DFT results

Crystal, Space group, Case, experimental value, Functional, Volume [Å³/atom]
face-centered cubic Ta, -, -, Ta (P-421m): volume 18.41 Å³/atom (diffraction), EAM (force field), 18.3
Ga₂SeS, "P2/m, #10", [010] axis strained uniaxially by -1%, -, GGA-PBEsol, 21.0